Simulation summary

## NbV2N3 (space group P-6), (0001) biaxial strain, ε = +0.75%
DFT (r2SCAN) results
remark: doubtful: the average over energy may be far from the value at the Fermi level itself, and can even change the other way
N(E) within ~0.2 eV of EF: 0.260 states/eV per atom

## zinc metasilicate (ZnSiO3) (space group Cm)
DFT-PBEsol results
V/N: 10.0 A^3/atom
expt.: ZnSiO3 (C2/c): volume = 11.05 Å³/atom (diffraction)

## Nb2TaK3O9 (space group Cmmm)
DFT-PBEsol results
longest Nb–neighbour distance in the first coordination sphere: 1.994 Å

## tetragonal lithium indium oxide, (001) biaxial strain, ε = +1.2%
DFT-PBEsol results
remark: without LO-TO splitting
maximum zone-center phonon frequency (no LO-TO splitting): 511 cm-1

## zinc blende gallium phosphide
PBE+D3(BJ) results
V/N: 20.7 A^3/atom
expt.: volume = 20.24 Å³/atom (diffraction)

## PtCo (space group Pm-3m)
DFT-PBE results
E_form: 0.10 eV atom⁻¹
expt.: PtCo (P4/mmm): formation enthalpy = -25 kJ/mol (thermochemical compilation)

## Sr2OS (space group R-3m)
DFT-PBEsol results
density: 4.330 g/cm³
average nearest-neighbor distance: 2.721 Å
lattice parameter a: 3.906 Å
c-axis length: 19.45 Å
average distance from the Sr site to its 6 nearest neighbors: 2.782 Å

## CoZnOS (space group P3m1), -2.4% biaxial strain in the (0001) plane
DFT-PBEsol results
relative change in the (0001) interplanar spacing: 1.768 %

## Ni3Pt2Ru3 (space group P4mm), at the lattice parameters of Fe3Pt2Ni3
rev-vdW-DF2 results
N(E) within ~0.2 eV of EF: 1.222 states/eV per atom

## GeSi2 (space group I-4m2), +1% uniaxial strain parallel to [001]
PET-OMAD-S (machine-learned potential) results
V/N: 20.9 A^3/atom

## TiHfSi2C4 (space group P3m1), (0001) biaxial strain, ε = -1.5%
GW (G₀W₀@PBE) results
theoretical electronic band gap: 1.44 eV

## GeSiCSn (space group Pmm2)
MACE-MPA-0 (machine-learned potential) results
remark: doubtful: it relaxed to a cell whose proportions differ from the given one's by over 8%
E_form: 0.29 eV atom⁻¹

## B1 aluminum nitride
DFT-PBEsol results
E_form: -1.35 eV atom⁻¹
expt.: AlN (P63mc): formation enthalpy = -318 kJ/mol, or -1.648 eV/atom (298.15 K)

## Zn3Cd3Mg2O8 (space group P3m1)
DFT-PBEsol results
lattice parameter a: 3.354 Å
c-axis length: 22.04 Å
density: 5.489 g/cm³
average nearest-neighbor distance: 2.004 Å
d_min(Zn–first shell): 1.948 Å
longest Zn–neighbour distance in the first coordination sphere: 2.021 Å

## Mo3ReS8 (space group P-6m2), -3.6% biaxial strain in the (0001) plane, other dimensions held
r2SCAN+D3(BJ) results
average nearest-neighbor distance: 2.381 Å
d_min(Re–first shell): 2.393 Å
longest Re–neighbour distance in the first coordination sphere: 2.393 Å

## Cd3Ni3S4 (space group Pm)
DFT-PBE results
remark: doubtful
N(E) within ~0.2 eV of EF: 0.285 states/eV per atom

## Ni3Pt (space group Pm-3m), at the lattice parameters of MnNi3
DFT-PBEsol results
average nearest-neighbor distance: 2.478 Å
average distance from the Pt site to its 12 nearest neighbors: 2.478 Å

## rock salt titanium nitride (space group Fm-3m), +1.6% uniaxial strain parallel to [001]
GFN1-xTB (tight binding) results
ΔE vs. the undeformed cell: 2.123 meV atom⁻¹
stress along the uniaxial loading direction (positive for tension): 4.062 GPa

## SnMoS4 (space group P-6m2), +4.5% uniaxial strain along [0001]
HSE06@PBE results
theoretical smallest direct gap: 1.540 eV

## sinoite (disilicon dinitride oxide), (100) biaxial strain, ε = +1%
DFT (r2SCAN) results
conduction-band effective mass: 0.44 m₀

## WMo2N3 (space group C2/m), C2/m order with 33% unlike pairs
DFT-PBEsol results
remark: doubtful: it includes the strain energy of another functional's geometry
configurational energy relative to the ordered C2/m structure containing 50% unlike pairs: 1.035 meV atom⁻¹

## zinc sulphide (ZnS) (space group P6_3/mmc)
DFT (r2SCAN) results
energy difference ΔE with respect to the R3m phase: 339.5 meV atom⁻¹

## BaPbNb2O6 (space group P4/mmm), on the lattice of BaPbTi2O6
DFT-PBEsol results
average nearest-neighbor distance: 2.135 Å
average distance from the Nb site to its 6 nearest neighbors: 1.973 Å

## MnFeCoNi (space group P3m1), on the lattice of MnFePdNi
DFT-PBEsol results
remark: doubtful
average nearest-neighbor distance: 2.465 Å
average distance from the Co site to its 12 nearest neighbors: 2.538 Å

## LiPt2CuO6 (space group R32)
DFT (r2SCAN) results
magnetic moment per atom: 0.20 μ_B/atom

## MoWGeSi3 (space group Amm2)
PW91 results
remark: doubtful
N(E) within ~0.2 eV of EF: 0.116 states/eV per atom

## sodium disulfide (NaS) (space group Pm-3m)
DFT (LDA) results
V/N: 17.8 A^3/atom
expt.: NaS (R-3m): volume = 26.23 Å³/atom (diffraction)

## CdBe5O6 (space group Cm)
MACE-MPA-0 (machine-learned potential) results
minimum optical phonon frequency ω_min at the Γ point (imaginary modes negative): 94.54 cm-1

## ScNaK2F6 (space group P4/mmm), P4/mmm ordering, 33% unlike pairs
AM05 results
V/N: 16.0 A^3/atom
expt.: ScNaK2F6 (Fm-3m): volume = 15.20 Å³/atom (diffraction)

## AlNdGe (space group I4_1md), (001) biaxial strain, ε = +1.2%
SevenNet-l3i5 (machine-learned potential) results
ΔE vs. the undeformed cell: 2.313 meV atom⁻¹
mean biaxial stress (tension positive): 1.369 GPa

## SnCs2GeBr6 (space group P4/mmm), [100]–[001] shear strain: +2.25%
DFT-PBEsol results
ΔE vs. the undeformed cell: 0.356 meV atom⁻¹
shear component of the stress tensor: 0.143 GPa

## LuSe (space group Fm-3m), on the lattice of LuS
DFT-PBE results
remark: without LO-TO splitting
maximum zone-center phonon frequency (no LO-TO splitting): 234 cm-1